How well do first-principles methods describe HoGa3 (P63/mmc)?

### Volume
| source | value | notes |
|---|---|---|
| DFT-r2SCAN | 18.7 Å³/atom | calculated |
| lab | 18.78 Å³/atom | diffraction |